Simulation summary

r2SCAN meta-GGA run on antifluorite diiridium phosphide finished: V/N = 14 Å³ per atom [measured: volume 14.19 Å³/atom (diffraction)]